First-principles data

With GFN1-xTB (tight binding), we obtain for ordered InP0.25As0.75 (Cmmm) (remark: without LO-TO splitting) a top zone-centre optical mode of 292 cm-1.
With PET-OMat-S (machine-learned potential), we obtain for ordered Ge0.2Si0.8C (Cm) (remark: without LO-TO splitting) a top zone-centre optical mode of 955 cm-1.
Calculations on Hg2ZnSe3 (C2) with SevenNet-0+D3(BJ) (machine-learned potential) (remark: without LO-TO splitting) yield a top zone-centre optical mode of 219 cm-1.
With DFT (r2SCAN), we obtain for CoZrP2 (P4/nmm) (remark: without LO-TO splitting) a top zone-centre optical mode of 391 cm-1.
With DFT (LDA), we obtain for Mo2Se3Te (P3m1) (-3% biaxial strain in the (0001) plane) (remark: without LO-TO splitting) a top zone-centre optical mode of 356 cm-1.
With DFT (PBE), we obtain for B2 OsSi (remark: without LO-TO splitting) a top zone-centre optical mode of 236 cm-1.
Calculations on CdSnO3 (R32) (-3% biaxial strain parallel to (0001)) with MACE-MPA-0 (machine-learned potential) (remark: without LO-TO splitting) yield a top zone-centre optical mode of 627 cm-1.
Calculations on AgLaTa2O7 (P4/mmm) with SevenNet-l3i5 (machine-learned potential) (remark: without LO-TO splitting) yield a top zone-centre optical mode of 837 cm-1.
With DFT (PBE), we obtain for LaTaO4 (P-4m2) (remark: without LO-TO splitting) a top zone-centre optical mode of 626 cm-1. Experimentally, LaTaO4 (P21/c) has a highest zone-centre phonon of 832 cm⁻¹ (polycrystal, 97.5% dense, infrared reflectivity fit).
With MACE-MPA-0 (machine-learned potential), we obtain for GeSn2N4 (P21/m) (strained +1.8% in shear between [100] and [010]) (remark: without LO-TO splitting) a top zone-centre optical mode of 747 cm-1.
With PET-OMat-S (machine-learned potential), we obtain for ordered GeS0.5Se0.5 (R-3m) (remark: without LO-TO splitting) a top zone-centre optical mode of 178 cm-1.
Calculations on Pt3Au5 (P4mm) with EAM (force field) (remark: without LO-TO splitting) yield a top zone-centre optical mode of 137 cm-1.
Calculations on InScZnO4 (R3m) with SevenNet-l3i5 (machine-learned potential) (remark: without LO-TO splitting) yield a top zone-centre optical mode of 586 cm-1.
With DFT (PBEsol), we obtain for orthorhombic InS (Pnnm) (at 2 GPa) (remark: without LO-TO splitting) a top zone-centre optical mode of 315 cm-1. Experimentally, InS (Pnnm) at ambient pressure has a highest zone-centre phonon of 317.6 cm⁻¹ (single crystal, 300 K, Raman scattering).
Calculations on W2CrO9 (Cmmm) with MACE-MPA-0 (machine-learned potential) (remark: without LO-TO splitting) yield a top zone-centre optical mode of 884 cm-1.
With DFT (PBEsol), we obtain for CO2 (P3221) (at 5 GPa) (remark: without LO-TO splitting) a top zone-centre optical mode of 1199 cm-1. As measured, CO2 (alpha-CO2 (cubic), Pa-3) has a highest zone-centre phonon of 2344 cm⁻¹ (film, 65 K, infrared transmission spectroscopy).
With DFT (PBEsol), we obtain for ThIr2Si2 (P4/nmm) (+1.5% biaxial strain parallel to (001)) (remark: without LO-TO splitting) a top zone-centre optical mode of 441 cm-1.
With DFT (PBE), we obtain for calcite-type LuBO3 (remark: without LO-TO splitting) a top zone-centre optical mode of 1205 cm-1.
With DFT (PBE), we obtain for PdPt3 (Pm-3m) (remark: without LO-TO splitting) a top zone-centre optical mode of 197 cm-1.
With PET-OMat-S (machine-learned potential), we obtain for NiTi2S2Se2 (Cm) (remark: without LO-TO splitting) a top zone-centre optical mode of 348 cm-1.
Calculations on cubic CsPbBr3 (Pm-3m) (strained +1.8% in shear between [110] and [001]) with PET-OMAD-S (machine-learned potential) (remark: without LO-TO splitting) yield a top zone-centre optical mode of 98 cm-1.
Calculations on h-ScN (P63/mmc) (uniaxial [0001] strain of -2%) with revPBE+D3(BJ)-ATM (remark: without LO-TO splitting) yield a top zone-centre optical mode of 533 cm-1. Experiment gives ScN (Fm-3m) a highest zone-centre phonon of 340.7 cm⁻¹ (film, spectroscopic ellipsometry).
With DFT (PBEsol), we obtain for ordered In0.5Ga0.5N (R3m) (remark: without LO-TO splitting) a top zone-centre optical mode of 648 cm-1.
With PET-OMAD-S (machine-learned potential), we obtain for orthorhombic Ca2Si (remark: without LO-TO splitting) a top zone-centre optical mode of 262 cm-1.